{"formula": "wurtzite boron phosphide", "case": "uniaxial [112̄0] strain of +1.6%", "xc": "HSE06", "computed min. direct gap [eV]": 3.443, "experiment": "BP (F-43m): smallest direct gap = 4.25 eV (film, photo- and electroreflectance)"}
{"formula": "magnesium nitride", "sg": "P6₃/mmc, #194", "xc": "DD-RSH-CAM", "computed min. direct gap [eV]": 2.903, "experiment": "Mg3N2 (anti-bixbyite, Ia-3): band gap = 2.8 eV"}
{"formula": "SrLa2S2F4", "sg": "I4/mmm", "case": "-0.5% biaxial strain in the (001) plane", "xc": "PBEsol", "computed min. direct gap [eV]": 1.633}
{"formula": "Al₅P₂AsSb₂", "sg": "R3m, #160", "case": "-2% (0001) biaxial strain", "xc": "HISS+SOC", "computed min. direct gap [eV]": 1.420, "elastic strain energy [meV per atom]": 10.21, "direction-averaged in-plane stress σip (positive for tension) [GPa]": -3.499}
{"formula": "lithium lutetium carbide (LiLuC)", "sg": "F4̄3m, #216", "case": "lattice fixed to that of LiScC", "xc": "SCAN", "computed min. direct gap [eV]": 0.950}
{"formula": "InNa₃I₂Cl₄", "sg": "P1̄, #2", "case": "+3% (001) biaxial strain", "xc": "LDA", "computed min. direct gap [eV]": 1.836}
{"formula": "RbCN", "sg": "Pmmn, #59", "case": "lattice fixed to that of KCN", "xc": "HSE06", "computed min. direct gap [eV]": 6.959}
{"formula": "AsSeCl", "sg": "R3m, #160", "xc": "DD-PBE0", "computed min. direct gap [eV]": 1.629}
{"formula": "Zn₃Mg₂S₄Te", "sg": "R3m, #160", "case": "-0.75% (0001) biaxial strain", "xc": "r2SCAN+rVV10+SOC", "computed min. direct gap [eV]": 0.341}
{"formula": "germanium carbide", "sg": "Imm2, #44", "xc": "PBEsol", "remark": "doubtful: the gap is so narrow that the bands may be crossed or inverted", "computed min. direct gap [eV]": 1.514}
{"formula": "ZrGe₄SiN₈", "sg": "R3m, #160", "xc": "HISS", "computed min. direct gap [eV]": 3.417}
{"formula": "lead mercury sulfide (PbHgS₂)", "sg": "P3m1, #156", "xc": "HSE12", "computed min. direct gap [eV]": 1.544}
{"formula": "rock-salt YN", "sg": "Fm-3m", "case": "+1.5% uniaxial strain along [001]", "xc": "GW (G₀W₀@HSE06)", "computed min. direct gap [eV]": 1.620, "experiment": "unstrained YN (Fm-3m): smallest direct gap = 1.45 eV (powder, optical absorption edge)"}
{"formula": "Sb₄Se₄Br₃Cl", "sg": "Cm, #8", "xc": "HISS", "computed min. direct gap [eV]": 1.544}
{"formula": "Al2Ga3N5", "sg": "Imm2", "xc": "HSE06", "computed min. direct gap [eV]": 3.897, "experiment": "Al0.4Ga0.6N (alloy, wurtzite, P63mc): band gap = 4.22 eV (film, 295 K, optical transmission)"}
{"formula": "GaIn₃Se₂S₂", "sg": "R3m, #160", "case": "+2% (0001) biaxial strain", "xc": "HSE06+D3(BJ)", "computed min. direct gap [eV]": 1.082, "elastic strain energy [meV per atom]": 6.573, "direction-averaged in-plane stress σip (positive for tension) [GPa]": 1.986}
{"formula": "yttrium scandium indium nitride (Y₂ScInN₄)", "sg": "I4/mmm, #139", "xc": "HSE06", "computed min. direct gap [eV]": 1.589}
{"formula": "IrSiSe", "sg": "P21/c", "xc": "AM05", "computed min. direct gap [eV]": 1.203}
{"formula": "lutetium cobalt hydride (LuCoH₆)", "sg": "R3̄m, #166", "xc": "r2SCAN0", "computed min. direct gap [eV]": 4.406}
{"formula": "RbNa2P", "sg": "R-3m", "case": "on the lattice of RbNa2As", "xc": "CAM-B3LYP", "computed min. direct gap [eV]": 3.046}
{"formula": "sodium bismuth fluoride (Na₅BiF₈)", "sg": "C2/m, #12", "xc": "HSE06", "computed min. direct gap [eV]": 6.437}
{"formula": "Al₂Ga₂N₃As", "sg": "Cmm2, #35", "xc": "r2SCAN", "remark": "doubtful: the gap is so narrow that the bands may be crossed or inverted", "computed min. direct gap [eV]": 0.092}
{"formula": "Cd3Hg2SSe4", "sg": "R3m", "xc": "HSE06", "computed min. direct gap [eV]": 0.564, "harmonic average of the effective mass of holes over crystal directions [m_0]": 0.167}
{"formula": "strontium sodium fluoride (SrNa₆F₈)", "sg": "R3̄, #148", "case": "lattice fixed to that of SrAg₆F₈", "xc": "HSE06", "computed min. direct gap [eV]": 7.353}